Crystal  Symmetry  System  Theory  Remark  Result  experiment
Mo2CP  P63/mmc  on the lattice of V2CP  LAK  -  calculated band gap 0.00 eV  -
HfZrMoN3  P6_3mc  -  PET-OMat-S (machine-learned potential)  without LO-TO splitting  top optical phonon 612 cm-1  -
ScZrN  P-6m2  -  HSEsol  without LO-TO splitting  top optical phonon 582 cm-1  -
Ga3AlSb2PN  Pm  -  r2SCAN meta-GGA  -  density 5.213 g/cm³; mean distance to the nearest neighbour 2.238 Å; lattice constant a 5.432 Å; lattice constant b 3.844 Å; lattice constant c 8.004 Å; β of the conventional cell 90.04 °  -
chalcopyrite AgInTe2  -  under 1 GPa  r2SCAN meta-GGA  -  volume 33.3 Å³/atom  AgInTe2 (I-42d) at ambient pressure: volume 33.02 Å³/atom (diffraction)
trigonal Se  P3_121  (10-10)-plane biaxial strain: -2.25%  rVV10  -  lowest optical phonon at the zone centre (negative if imaginary) 117.0 cm⁻¹  -
Ca2IrCuN2  Pmmm  -  PET-OMat-S (machine-learned potential)  without LO-TO splitting  top optical phonon 927 cm-1  -
FeOsC8O8  C2/m  -  HSE06 hybrid DFT  -  calculated band gap 3.31 eV  -
Mg3Zn3S2Te3Se  Cm  -  DFT (PBEsol)  -  energy of formation -0.77 eV/atom  -
Ba2Al2O5  C2/m  -  SevenNet-l3i5 (machine-learned potential)  -  volume 14.6 Å³/atom  -
SiSn  P-6m2  under 3 GPa  GFN1-xTB (tight binding)  -  volume 26.2 Å³/atom  -
LaRhNiGa2  I-4m2  -  DFT (PBEsol)  -  bulk modulus 110 GPa  -